compound, space group, theory, remark, result, expt.
Lu-Sn compound Lu5Sn3, P63/mcm, HSE06+D3, -, heat of formation -0.86 eV/atom, -
cubic BaTiO3, Pm-3m, vdW-DF-cx, -, C33 318 GPa; C44 127 GPa; C66 127 GPa, "C44 = 108 GPa (cubic, single crystal, paraelectric phase)"
tungsten ditelluride, Pmn21, vdW-DF3-opt2, "the same as without the splitting, since it is a metal in vdW-DF3-opt2", frequency of the highest optical mode at Γ with LO–TO splitting 231 1/cm, -
L21 Co2MnGe, -, r2SCAN meta-GGA, -, lattice constant a 5.685 Å, a = 5.749 Å (Heusler)
AuI, P42/ncm, HSE06 hybrid DFT, -, volume 41.7 Å³ per atom, volume = 32.48 Å³/atom (diffraction)
lanthanum germanide La5Ge3, P63/mcm, HSE06+D3, -, net spin moment 0.19 μB/atom, -
A15 triniobium aluminide, Pm-3n, vdW-DF2, -, spin magnetic moment of Nb 0.00 Bohr magnetons, -
PbAlO(BO3), Pnma, MS2, -, calculated band gap Eg 2.94 eV, -
wolframite indium niobate, -, vdW-DF3-opt2, -, heat of formation -2.43 eV/atom, -
orthorhombic LaGaO3, Pnma, BLYP, "of the electrons alone, at long wavelengths", refr. index 2.24; double refraction 0.0253, -
Y-Pb compound Y5Pb3, P63/mcm, r2SCAN+D3, -, net spin moment 0.03 μB/atom, -
Cr3B4, Immm, HSEsol, -, heat of formation -0.27 eV/atom, "formation enthalpy = -281.2 kJ/mol (orthorhombic, 298 K)"
diopside (CaMgSi2O6), C2/c, SCAN, -, shear modulus of a randomly oriented polycrystal 73.9 GPa; polycrystalline elastic modulus E 183 GPa; polycrystalline Poisson's ratio ν 0.240; C11 218 GPa; C12 77.6 GPa; C13 60.8 GPa, "shear modulus = 67 GPa (clinopyroxene, 298 K), Young's modulus = 160.3 GPa (diopside, isotropic mean value for mineral), Poisson's ratio = 0.26 (diopside, polycrystal, quasi-isotropic average)"
CsCl-type TmCd, -, MS2, -, lattice constant a 3.642 Å, "a = 3.663 Å (CsCl type, 298 K)"
AgAuTe4, P2/c, revTPSS, -, volume 27.7 Å³ per atom, volume = 27.76 Å³/atom (diffraction)
Pd3P2S8, P-3m1, HSEsol, -, calculated band gap Eg 2.67 eV, "band gap = 2.0 eV (trigonal layered kagome, single crystal, optical transmittance)"